{"compound": "Mn2AsCl", "space_group": "P4mm", "system": "under biaxial strain of +2.4% in the (001) plane", "method": "HSEsol", "maximum spin magnetic moment on a single atom [μB]": 4.221}
{"compound": "Sr3VMnO8", "space_group": "R3m", "system": "under biaxial strain of +3% in the (0001) plane", "method": "HSE06", "maximum spin magnetic moment on a single atom [μB]": 1.790}
{"compound": "VSnS4", "space_group": "P3m1", "system": "in the ferromagnetic phase", "method": "r2SCAN", "maximum spin magnetic moment on a single atom [μB]": 1.230}
{"compound": "Mn3WO6", "space_group": "R3", "method": "LAK", "maximum spin magnetic moment on a single atom [μB]": 4.410, "measured": "ordered moment = 4.4 μB (Ni3TeO6-type, for Mn, 5 K, neutron powder diffraction)"}
{"compound": "Rb3CrV2O8", "space_group": "P-3m1", "method": "r2SCAN", "maximum spin magnetic moment on a single atom [μB]": 2.800}
{"compound": "Ni2Mn2O7", "space_group": "Fd-3m", "method": "PBE+U", "maximum spin magnetic moment on a single atom [μB]": 4.200}
{"compound": "TiFe3O6", "space_group": "R3", "system": "under biaxial strain of +2% in the (0001) plane", "method": "r2SCAN", "maximum spin magnetic moment on a single atom [μB]": 3.961}
{"compound": "SrMnO3", "space_group": "Pm-3m", "method": "WC", "maximum spin magnetic moment on a single atom [μB]": 2.433, "measured": "ordered moment = 2.6 μB (cubic perovskite, for Mn)"}
{"compound": "NaLiFeF4", "space_group": "Imma", "method": "PBE+U", "maximum spin magnetic moment on a single atom [μB]": 3.780}
{"compound": "CaCoGe2", "space_group": "Immm", "method": "PBE", "maximum spin magnetic moment on a single atom [μB]": 0.000}
{"compound": "CaMnF2I2", "space_group": "R-3m", "method": "RPBE", "maximum spin magnetic moment on a single atom [μB]": 4.361}
{"compound": "VSn2S5Se", "space_group": "P3m1", "system": "uniaxial strain ∥ [1-100]: -2.4%, transverse dimensions constant", "method": "HSEsol", "maximum spin magnetic moment on a single atom [μB]": 1.447}
{"compound": "SrBaRu2O6", "space_group": "Fm-3m", "system": "under biaxial strain of -3% in the (001) plane", "method": "PBE", "remark": "doubtful", "maximum spin magnetic moment on a single atom [μB]": 0.644}
{"compound": "GeCr2SiSe6", "space_group": "R3", "method": "HSE06", "maximum spin magnetic moment on a single atom [μB]": 3.301}
{"compound": "Li2IrO3", "space_group": "C2/m", "system": "+3% uniaxial strain along [001]", "method": "r2SCAN", "maximum spin magnetic moment on a single atom [μB]": 0.585, "measured": "Li2IrO3 (Fddd): ordered moment = 0.47 μB (for Ir, for a moment that rotates on an ellipse, at 5.6 K, by neutron diffraction, on a powder)"}
{"compound": "Sr2TiMnO6", "space_group": "P4/mmm", "method": "r2SCAN", "remark": "not the ground state", "maximum spin magnetic moment on a single atom [μB]": 2.584}